Calculated properties

compound; symmetry; theory; V/N [Å^3/atom]; lab value
Cu2TaNb3Sb6; Fmm2; PET-OMAD-S (machine-learned potential); 19; -
BaSrPt2Al3; Cm, monoclinic; DFT-PBEsol; 23; -
ordered Fe3Al1.5In0.5Si3; P1, triclinic; DFT-r2SCAN; 12; -
Mg3Hg2SeTe4; Cm; DFT-r2SCAN; 33; -
ZrTi6SnSi3; R3m; OFR2; 17; -
tetragonal BaTiO3; -; r²SCAN+SOC; 13; volume = 12.86 Å³/atom (diffraction)
WNi2Co; Ama2, orthorhombic; DFT-PBEsol; 11; -
RbInSeS; P2/m, monoclinic; SevenNet-l3i5 (machine-learned potential); 28; -
Ga6NP3As2; Pm; PET-OMAD-S (machine-learned potential); 19; -
Au3SnSb2; I4/mmm, tetragonal; DFT-PBEsol; 23; -
layered perovskite Sr2RuO4; I4/mmm; DFT-PBEsol; 13; volume = 13.64 Å³/atom (diffraction)
HfSnS4; P2_1/m, monoclinic; r²SCAN+D3(BJ); 23; -
Hf4InC2Te; Amm2, orthorhombic; DFT-r2SCAN; 18; -
AuIn3; Pmmn, orthorhombic; DFT-PBEsol; 23; -
GaAlSe3; Cmc2_1, orthorhombic; rev-vdW-DF2; 23; -
Ru4CoAu4; I4/mmm, tetragonal; DFT-PBEsol; 15; -
Ta2RhNi8; P-1, triclinic; MACE-MPA-0 (machine-learned potential); 12; -
KLi2Au3P2; R-3m, rhombohedral; DFT-PBEsol; 21; -
cubic UN; -; DFT (LDA); 14; volume = 14.62 Å³/atom (diffraction)
BiSbSe3; Pmn2_1, orthorhombic; rVV10; 29; -
Sr2Si2S5O; I4/mmm; DFT-PBEsol; 18; -
Sr2AlBiO6; I4/m, tetragonal; DFT-r2SCAN; 13; -
NaO2Br; P21/c; DFT-r2SCAN; 17; -
Ti3Ir3SiGe2; P-62m, hexagonal; DFT-r2SCAN; 15; -
ZnCdSn2O6; R32; PBEsol+U; 12; -
PdAg2; Pnma, orthorhombic; DFT-PBEsol; 16; -
VCoGe; Pnma, orthorhombic; PET-OMAD-S (machine-learned potential); 12; -
ZrVSe4; P2/m, monoclinic; DFT (LDA); 21; -
LiTl2TiCl6; P-3m1, trigonal; DFT-PBEsol; 24; -
LaAl2Sn2; Fmmm, orthorhombic; mBEEF; 25; -
Hf2ZrS5Te; P1, triclinic; r²SCAN+D3(BJ); 24; -
Pd5Ag2CuAuSn3; Cm, monoclinic; DFT-r2SCAN; 17; -